Computed values

crystal	symmetry	case	functional	remark	result	experimental value
Hf3S5Se	#156	-	PBE+D3(BJ)	-	computed widest gap near the Fermi level 0.442 eV; computed gap between filled and empty levels 0.442 eV	Hf3S5Se (alloy, P-3m1): band gap 1.73 eV (300 K, optical absorption edge)
Nb4CN3	#164	neutral nitrogen-site vacancy (site 2 of 2), 32-atom cell, μi = μi(pure element)	PBEsol	-	formation energy 2.92 eV	-
NbAs2	#12	-	PBE	-	lattice constant a 9.431 Å; lattice constant b 3.409 Å; lattice constant c 7.861 Å; density 7.325 g/cm³; mean distance to the nearest neighbour 2.626 Å; β of the conventional cell 119.4 °	a = 9.356, b = 3.383, c = 7.797 Å (powder X-ray diffraction, on the paper's own axes), density 7.41 g/cm³ (monoclinic)
TiWAgCu2	#107	(1 1 0)-oriented surface, 5.7 Å thick	r2SCAN	-	density of states within about 0.2 eV of the Fermi level 1.160 states/eV per atom	-
Co2NiSi6	#139	(1 0 0)-oriented surface, 7.5 Å thick	PBEsol	doubtful: the cell's symmetry or starting geometry may have kept it from a lower structure	surface energy 1.88 J/m²	-
CaCd2P2	P-3m1	Zn substituting for Cd, 1 in 12	HSE03	-	computed widest gap near the Fermi level 1.594 eV; computed gap between filled and empty levels 1.594 eV	undoped CaCd2P2 (P-3m1): band gap 1.58 eV (powder, photoluminescence)
GeSi2C2Sn	#156	-	PBE	-	density of states within about 0.2 eV of the Fermi level 0.126 states/eV per atom	-
alpha-quartz GeO2	P3121	-	PBEsol	-	volume 13.6 Å³ per atom	volume 13.53 Å³/atom (diffraction)
rock salt LaSe	-	-	PBEsol	-	density of states within about 0.2 eV of the Fermi level 0.578 states/eV per atom; mean Fermi velocity 7.041 10⁵ m/s	-
Al3Ni2	R-3m	(10-11) surface, 9.5 Å film	PET-OMat-S (machine-learned potential)	-	surface energy 1.35 J/m²	-
hcp Fe	#194	-	MEAM (force field)	-	volume 11.8 Å³ per atom	Fe (Im-3m): volume 11.77 Å³/atom (300 K, diffraction)
baddeleyite-type NbNO	P21/c	-	PBE	-	computed band gap 1.62 eV	NbNO (P21/c): band gap 2.1 eV (film)
Ti5Ge3	#193	neutral titanium-site vacancy (8-fold site), 32 atoms per supercell	PBE	-	mean outward shift of the defect site's first shell of neighbours -0.065 Å; largest shift of a host atom 0.099 Å	-
Sc3AlN4	#166	(11-20)-oriented surface, 6.3 Å thick	SCAN	-	electron affinity 2.34 eV	-
SnO	-	sheet	PBEsol	-	lattice constant a 3.769 Å; height between the outermost atoms 2.351 Å	-
SnSi7	#146	-	SevenNet-0 (machine-learned potential)	-	volume 20.2 Å³ per atom	-